Q: What does PET-OMat-S (machine-learned potential) give for MnAl (manganese aluminum) [Pm3̄m] (lattice fixed to that of MnFe)?
A: The Hill-averaged shear modulus GH is 72.22 GPa, the isotropic Young's modulus in the Voigt–Reuss–Hill (VRH) scheme is 198.2 GPa, the elastic stiffness constant C11 is 276.9 GPa, the elastic stiffness constant C12 is 250.2 GPa, the elastic stiffness constant C44 is 181.6 GPa and the Poisson's ratio νH in the Hill approximation is 0.372.

In experiments on HfO2 (P21/c), the shear modulus is 109.2 GPa (powder, sonic resonance at room temperature). In experiments on HfO2 (monoclinic, P21/c), the Young's modulus is 240 GPa (298 K). In experiments on HfO2 (phase not stated), the Poisson's ratio is 0.25 (bulk value).
Task: estimate the GGA-PBEsol result for t-hafnium dioxide.
Answer: Hill-averaged shear modulus GH 77.93 GPa, isotropic Young's modulus in the Voigt–Reuss–Hill (VRH) scheme 207.8 GPa, energy difference ΔE with respect to the Pca21 phase 25.02 meV per atom and Poisson's ratio νH in the Hill approximation 0.333

Q: What does PET-OMat-S (machine-learned potential) give for Cd2AsI [R3m]?
A: The Hill-averaged shear modulus GH is 7.51 GPa, the isotropic Young's modulus in the Voigt–Reuss–Hill (VRH) scheme is 19.73 GPa, the elastic stiffness constant C11 is 53.27 GPa, the elastic stiffness constant C12 is 25.67 GPa, the elastic stiffness constant C13 is 5.32 GPa and the elastic stiffness constant C33 is 16.17 GPa.

Q: What does SevenNet-0 (machine-learned potential) give for MgTi₂S₂Se₂ [C2/m]?
A: The Hill-averaged shear modulus GH is 31.23 GPa and the isotropic Young's modulus in the Voigt–Reuss–Hill (VRH) scheme is 80.12 GPa.